Calculations on Bi2O2Se (I4/mmm) (+2.25% shear strain between [001] and [100]) with HISS+SOC yield a calculated E_g^dir of 1.778 eV.
Calculations on SnH2F2 (C2/c) with DD-r2SCANH yield a calculated E_g^dir of 8.558 eV.
Calculations on NaAuSe (Cmcm) with HSEsol yield a calculated E_g^dir of 2.844 eV.
Calculations on Ge8Cd2SeS5Te4 (Cm) with HISS yield a calculated E_g^dir of 1.458 eV.
Calculations on MgHgGe2P4 (I-4) (-2.4% uniaxial strain along [001]) with HSE06 yield a calculated E_g^dir of 1.827 eV, a median optical transition energy of 4.835 eV, an E(ε) − E(0) of 2.409 meV per atom and a uniaxial stress (tension positive) of -1.400 GPa.
With HSE06, we obtain for Ca2TiSnPN3 (Pm) a calculated E_g^dir of 0.936 eV.
Calculations on Zn2SnSiO6 (R3) with HSE06@PBE yield a calculated E_g^dir of 4.045 eV.
With r2SCAN+D3(BJ), we obtain for Sb4As2TeS3 (Cm) (-1.6% uniaxial strain along [010]) a calculated E_g^dir of 0.337 eV.
Calculations on low-pressure Mg3BN3 with GGA-PBEsol yield a calculated E_g^dir of 1.289 eV.
With DD-PBE0, we obtain for CsRbLi2Br4 (Imm2) (+1.2% shear strain between [100] and [010]) a calculated E_g^dir of 6.946 eV.
Calculations on C6Br3F3 (C2/c) with HSE06+D3(BJ) yield a calculated E_g^dir of 4.063 eV.
With GW (G0W0@PBEsol), we obtain for C8H2Cl4O4 (C2/m) (at 3 GPa) a calculated E_g^dir of 5.359 eV.
Calculations on TeO3 (R-3c) with LDA yield a calculated E_g^dir of 1.512 eV.
Calculations on Cs2BaCd2Te4 (C2/m) with ωB97X yield a calculated E_g^dir of 6.255 eV.
With PBEsol+D3, we obtain for AlInSi2S6 (P312) a calculated E_g^dir of 2.100 eV.
Calculations on Ba4Al6O12Te (I-43m) with rMS-RPBEl yield a calculated E_g^dir of 3.464 eV.
Calculations on W2Mo2Se3Te5 (P3m1) (-3% biaxial strain in the (0001) plane) with HSE06@PBE yield a calculated E_g^dir of 1.442 eV.
In experiments on HfO2 (monoclinic, P21/c), the smallest direct gap is 5.61 eV (powder, 300 K, diffuse reflectance). Calculations on fluorite HfO2 with r²SCAN yield a calculated E_g^dir of 4.358 eV.
Measurements on unstrained SnO (P4/nmm) find a smallest direct gap of 2.27 eV. Calculations on alpha-SnO (P4/nmm) (+2.4% uniaxial strain along [110]) with HSE06+D3(BJ) yield a calculated E_g^dir of 2.343 eV, an E(ε) − E(0) of 5.700 meV per atom and a uniaxial stress (tension positive) of 4.590 GPa.
With HSE06+D3, we obtain for SnGeSSe3 (P3m1) (+2.4% biaxial strain in the (0001) plane, other dimensions held) a calculated E_g^dir of 1.065 eV, an E(ε) − E(0) of 12.40 meV per atom and a mean in-plane stress (negative in compression) of 3.289 GPa.
Calculations on MgBeSnPbAs4 (C2) with r²SCAN yield a calculated E_g^dir of 0.326 eV.
Calculations on Ti4N2O5 (I4cm) with HSE06 yield a calculated E_g^dir of 2.719 eV and a m_h* (harmonic average over directions) of 0.805 m_0.
As measured, unstrained YN (Fm-3m) has a smallest direct gap of 1.45 eV (powder, optical absorption edge). With HSE06, we obtain for rock-salt YN (Fm-3m) (+1.6% biaxial strain in the (110) plane) a calculated E_g^dir of 1.535 eV, an E(ε) − E(0) of 8.656 meV per atom and a mean in-plane stress (negative in compression) of 5.987 GPa.
Calculations on ScF3 (Pm-3m) (-3% uniaxial strain along [110], other dimensions held) with WC yield a calculated E_g^dir of 6.829 eV.
Calculations on CaNb2S6 (C2/m) (-3% uniaxial strain along [100], other dimensions held) with HSE06 yield a calculated E_g^dir of 1.784 eV, an E(ε) − E(0) of 5.963 meV per atom and a uniaxial stress (tension positive) of -2.357 GPa.
Calculations on Tl2NbO3F (I4mm) with HSE06 yield a calculated E_g^dir of 3.566 eV.
Calculations on RuO4 (C2/c) (at 1.5 GPa) with HSE06+D3 yield a calculated E_g^dir of 3.806 eV.
Measurements on BiNbO4 (P-1) find a band gap of 3.36 eV (powder, diffuse reflectance). Calculations on BiNbO4 (P2/c) with B3LYP yield a calculated E_g^dir of 3.748 eV.
Calculations on Cs3Rb2CuSbAs (R3m) with GW (G0W0@HSE06) yield a calculated E_g^dir of 2.216 eV.
Calculations on Si2H2Cl4 (P21/c) (at 6 GPa) with LDA yield a calculated E_g^dir of 3.971 eV.
Calculations on C18H10Br2N2O4 (P21/c) (at 1 GPa) with HSE06+D3(BJ) yield a calculated E_g^dir of 2.297 eV.
Calculations on NaAgI6 (P-1) (+0.75% biaxial strain in the (001) plane) with r²SCAN yield a calculated E_g^dir of 0.495 eV.